Calculated properties

When Si2Ta [Fddd, #70] is calculated with HISS, the cell volume per atom is 14.4 Å³ per atom. In experiments on Si2Ta (P6422), the volume is 14.47 Å³/atom (diffraction).
We ran PET-OMat-S (machine-learned potential) on Br6MnPt [R-3, #148] and found that its cell volume per atom is 27.4 Å³ per atom.
We ran DFT-r2SCAN on PSiTl [R3m, #160] (remark: without LO-TO splitting) and found that its highest-frequency Γ mode without LO–TO splitting is 466 cm-1.
When cubic BaCl2 [Fm-3m] is calculated with RPA@r2SCAN, the formation energy is -2.94 eV per atom. In the lab, BaCl2 (Pnma) shows a formation enthalpy of -855 kJ/mol (298 K).
We ran DFT-HSE06 on Pb3S5SeSn3 [Cm, #8] and found that its cell volume per atom is 27.5 Å³ per atom.
When HfS6SnZr [Cm, #8] (+1% biaxial strain in the (001) plane) is calculated with GW (G0W0@r2SCAN), the computed bandgap energy is 1.59 eV.
When AuGeO5Ta [C2/c, #15] is calculated with DFT-r2SCAN, the effective mass of electrons is 0.57 mₑ.
When CaS2 [C2/c, #15] is calculated with DFT-HSE06, the bulk modulus B is 48 GPa.
When La6SSb3Se2 [C2/m, #12] (+1.5% uniaxial strain along [010]) is calculated with DFT-PBEsol, the cell volume per atom is 30.6 Å³ per atom.
When AgBr4Cu3 [P-43m, #215] is calculated with DFT-HSE06, the formation energy is -0.55 eV per atom.
We ran DFT-r2SCAN on In2GaAs2Sb [P3m1] (-0.8% uniaxial strain along [0001]) and found that its cell parameter a is 4.332 Å, its lattice parameter c is 10.57 Å, its crystallographic density Dx is 5.521 g cm⁻³, its average nearest-neighbor distance ⟨dNN⟩ is 2.586 Å, its minimum first-shell distance around Ga is 2.451 Å and its first-shell Ga bond distance (max.) is 2.593 Å.
When GaInN4Sc2 [R3m, #160] is calculated with DFT-PBEsol (remark: without LO-TO splitting), the highest-frequency Γ mode without LO–TO splitting is 677 cm-1.
We ran DFT-r2SCAN on N2TiZn [I-42d, #122] (+4.5% biaxial strain in the (001) plane) and found that its strain along the (001) plane normal is -6.050 %.
When TiNb2Mo2N5 [P3m1] is calculated with r2SCAN+SOC, the cell volume per atom is 10.3 Å³ per atom.
When CdSSeZn [Cm, #8] (at 1 GPa) is calculated with evGW@r2SCAN, the computed bandgap energy is 2.63 eV. When Cd0.5Zn0.5S0.5Se0.5 (wurtzite, P63mc) is measured, the band gap is 2.43 eV (film, 300 K, optical transmission).
We ran SevenNet-0+D3(BJ) (machine-learned potential) on LiSr2AsO [P4/mmm] and found that its cell volume per atom is 20.8 Å³ per atom.
When HfInPtRh [I-4m2, #119] is calculated with DFT-r2SCAN, the basal-plane ρe-ph at 300 K is 39.46 μΩ cm, the 300 K lattice-scattering resistivity along c is 20.22 μΩ cm, the dimensionless electron–phonon coupling λel-ph is 0.133 and the electronic mean free path ℓ at 300 K is 16.58 nm.
When Nb2PdSi2 [Immm, #71] (+0.75% uniaxial strain along [100]) is calculated with HSE12s, the cell volume per atom is 15.0 Å³ per atom.
We ran DFT-HSE06 on Bi2GaS6Sc [Pm, #6] and found that its cell volume per atom is 25.2 Å³ per atom.
We ran DFT-PBEsol on B2Nb [I4_1/amd, #141] and found that its basal-plane ρe-ph at 300 K is 8.200 μΩ cm, its 300 K lattice-scattering resistivity along c is 8.861 μΩ cm, its dimensionless electron–phonon coupling λel-ph is 0.622 and its electronic mean free path ℓ at 300 K is 7.848 nm. Experiment gives B2Nb (P6/mmm) a resistivity of 12 μΩ cm (293 K), a resistivity of 12 μΩ cm (295 K, handbook value) and an electron–phonon coupling constant of 0.36 (polycrystal, by McMillan's formula, McMillan formula from calorimetric Tc and Debye temperature).
We ran SevenNet-l3i5+D3(BJ) (machine-learned potential) on CdHgMg2Te4 [P3m1, #156] (-1% biaxial strain in the (0001) plane) and found that its lowest zone-centre optic mode frequency (negative when imaginary) is 17.16 cm-1.
When Hg2SeTe [R3m, #160] (+3% biaxial strain in the (11-20) plane) is calculated with DFT-PBEsol, the lowest zone-centre optic mode frequency (negative when imaginary) is 19.87 cm-1.
When FrOsF6 [R-3m] (-1% biaxial strain in the (10-10) plane) is calculated with DFT-HSE06 (remark: without LO-TO splitting), the highest-frequency Γ mode without LO–TO splitting is 693 cm-1.
When Ag2SSe3SiZn [Cm, #8] is calculated with DFT-HSE06, the lowest zone-centre optic mode frequency (negative when imaginary) is 45.32 cm-1.
We ran DFT-PBEsol on PbTe4Zn3 [R3m, #160] (on the lattice of HgZn3Te4) and found that its computed Eg (direct) is 0.783 eV.
We ran PET-OMat-S (machine-learned potential) on Al2Mn [P6/mmm, #191] (remark: not the ground state) and found that its formation energy is -0.06 eV per atom.
When AsBi3Se3Te3 [R3m, #160] is calculated with DD-r2SCANH, the computed Eg (direct) is 0.783 eV.
When AlFe2Ni2 [R-3m, #166] is calculated with PET-OMat-S (machine-learned potential), the lowest zone-centre optic mode frequency (negative when imaginary) is 173.2 cm-1.
We ran DFT-r2SCAN on Zn2GaAl [C2/m] and found that its lowest zone-centre optic mode frequency (negative when imaginary) is 69.85 cm-1.
When L12 TaIr3 [Pm-3m] (at 6 GPa) is calculated with DFT-r2SCAN, the lowest zone-centre optic mode frequency (negative when imaginary) is 132.9 cm-1.
We ran DFT-r2SCAN on AuLaS2 [C2/m, #12] and found that its lowest zone-centre optic mode frequency (negative when imaginary) is 56.57 cm-1, its average high-frequency dielectric constant is 5.837 and its directionally averaged long-wavelength refractive index is 2.416.
We ran DFT-HSE06 on Ge3PbSi2 [Imm2, #44] (on the lattice of SnSi2Ge3) (remark: doubtful) and found that its computed Eg (direct) is 0.678 eV.